Calculated properties

Task: estimate the r2SCAN+rVV10 result for TlBi₂ [#191].
Answer: calculated bandgap 0.00 eV
As measured, it has a band gap of 0 eV (a metal, no gap).

Q: What does DFT (r2SCAN) give for TaPd₆Al [#123]?
A: The volume is 14.8 Å³ per atom.

Task: estimate the DFT (r2SCAN) result for Mg₆Pd₅HfBr₃₆ [#5].
Answer: G 6 GPa and E 16 GPa

Q: What does DFT (r2SCAN) give for the (001) surface of Nb2Ni5Cu [Pm]?
A: The r²SCAN ΔE_ads(H) is -0.71 eV, the r²SCAN ΔE_ads(N) is -0.99 eV and the hydrogen adsorption energy minus nitrogen adsorption energy with the r2SCAN meta-GGA functional is 0.28 eV.

Q: What does DFT (r2SCAN) give for LuAl₃C₃ [#160]?
A: The formation energy per atom is -0.46 eV per atom.

Task: estimate the DFT (r2SCAN) result for AuHg [#166].
Answer: net magnetic moment μ 0.00 μB per atom

Task: estimate the DFT (r2SCAN) result for hexagonal BaTcO₃.
Answer: net magnetic moment μ 0.00 μB per atom

Task: estimate the DFT (r2SCAN) result for KNb₁₂C₆O₆ [#162].
Answer: volume 14.3 Å³ per atom

Task: estimate the hybrid DFT (HSE06) result for Sm(SeO4)(OH) [P-1] (remark: 4f levels left out).
Answer: calculated bandgap 5.53 eV

Task: estimate the r2SCAN+rVV10 result for GeSb₄Te₄ [#164].
Answer: volume 30.8 Å³ per atom

Task: estimate the r2SCAN+U result for La2Zn2O5 [Pnma].
Answer: formation energy per atom -2.80 eV per atom

Q: What does DFT (r2SCAN) give for Zr₃Al [#139]?
A: The volume is 21.2 Å³ per atom.
In experiments on Zr3Al (Pm-3m), the volume is 21.18 Å³/atom (diffraction).

Task: estimate the DFT (r2SCAN) result for the (01-15) surface of CaTa2N2 [R-3m].
Answer: surface energy γ 1.47 J m⁻²

Task: estimate the DFT (r2SCAN) result for Ni₆IrZn₃Ga₂ [#164] (remark: the magnetic order is undecided).
Answer: net magnetic moment μ 0.18 μB per atom

Task: estimate the DFT (r2SCAN) result for the (2̄14) facet of CoAlGeO₅ [#2] (treated as non-magnetic).
Answer: surface energy γ 1.80 J m⁻²

Task: estimate the HSE06+D3 result for AsP₃S₆ [#2].
Answer: calculated bandgap 2.93 eV

Q: What does r2SCAN+rVV10 give for LiCdScS₃ [#166]?
A: The density ρ is 3.38 g/cm3, the energy above the lowest-energy combination of other phases is 247 meV atom⁻¹, the cohesive energy is 4.11 eV per atom and the electronic DOS g(EF) is 0.29 per eV per atom.

Q: What does DFT (r2SCAN) give for KBa₇Sr₇Gd(O₂)₁₆ [#1]?
A: The bulk modulus B is 74 GPa.

Q: What does hybrid DFT (HSE06) give for MgPH [#62]?
A: The volume is 18.1 Å³ per atom.

Q: What does DFT (r2SCAN) give for the (041) surface of Y3Pt2Ge3 [Cmcm]?
A: The surface energy γ is 1.21 J m⁻².

Q: What does r2SCAN+U+rVV10 give for Cu₂Si₂O₅ [#24]?
A: The density ρ is 3.14 g/cm3.

Q: What does r2SCAN+rVV10 give for In3SnTe3I2 [P3m1]?
A: The G is 11 GPa and the E is 28 GPa.

Task: estimate the DFT (r2SCAN) result for the (100) facet of Pd₂AlSi [#4].
Answer: work function φ 4.74 eV

Q: What does DFT (r2SCAN) give for the (0001) facet of LaLuO₃ [#148]?
A: The surface energy γ is 0.85 J m⁻².